Computed values

| formula | symmetry | system | method | remark | result | experiment |
|---|---|---|---|---|---|---|
| TaSnTiS6 | P3m1 | - | r²SCAN+D3(BJ) | - | theoretical band gap 0.00 eV | - |
| WNbCSi | Pmm2 | - | MACE-MPA-0 (machine-learned potential) | - | formation energy -0.04 eV per atom | - |
| Sn2Ag5Pd | Pmm2 | - | RPBE | doubtful: it includes the strain energy of another functional's geometry | formation energy -0.08 eV per atom | - |
| SnHf2GeO8 | Immm | -1.6% biaxial strain in the (001) plane | r²SCAN+rVV10 | - | hole mass (harmonic mean over directions) 1.625 m_e; energy relative to the unstrained cell 13.14 meV/atom; mean in-plane stress, positive in tension -11.32 GPa | - |
| SnSi3 | P3m1 | - | PBEsol | - | volume 23.3 Å³ per atom | - |
| α-Si3N4 | P31c | -0.5% uniaxial strain along [0001] | GFN1-xTB (tight binding) | - | volume 11.4 Å³ per atom | unstrained Si3N4 (P31c): volume = 10.49 Å³/atom (diffraction) |
| KSrZrNbO6 | P4/nmm | +1.5% biaxial strain in the (001) plane | r2SCAN | - | volume 13.9 Å³ per atom | - |
| Pt3CoGeSi3 | Pm | -1% biaxial strain in the (010) plane | PBE | - | lattice constant a 5.453 Å; lattice constant b 3.610 Å; lattice constant c 5.945 Å; density 11.37 g/cm³; mean distance to the nearest neighbour 2.382 Å; shortest distance from Ge to its first shell of neighbours 2.369 Å | - |
| lithium metatitanate | Immm | +3.38% shear strain between [001] and [100] | PBEsol | without LO-TO splitting | highest zone-center phonon frequency 621 cm⁻¹ | - |
| Mg8S4Te3Se | P3m1 | - | PET-OMat-S (machine-learned potential) | - | lowest optical phonon at the zone centre (negative if imaginary) 35.57 cm⁻¹ | - |
| ordered Mg0.5Zn0.5Te | P-4m2 | - | LDA | doubtful; without LO-TO splitting | highest zone-center phonon frequency 300 cm⁻¹ | - |
| Ru3Rh2NiAl6 | Immm | - | SevenNet-l3i5 (machine-learned potential) | - | bulk modulus 206 GPa | - |
| CaCu2Si2 | I4/mmm | at 2 GPa | PBEsol | - | volume 15.6 Å³ per atom | CaCu2Si2 (I4/mmm) at ambient pressure: volume = 16.32 Å³/atom (diffraction) |
| AlB2-type MgB2 | P6/mmm | - | rev-vdW-DF2 | - | density of states within about 0.2 eV of the Fermi level 0.229 states/eV per atom; mean Fermi velocity 8.633 10⁵ m/s | - |
| stishovite (silica) | - | - | WC | - | theoretical smallest direct gap 5.190 eV | optical gap = 8.75 eV (single crystal, 290 K, optical absorption threshold) |
| HfAl2BaO6 | P4/mmm | - | r2SCAN | doubtful: it includes the strain energy of another functional's geometry | formation energy -3.13 eV per atom | - |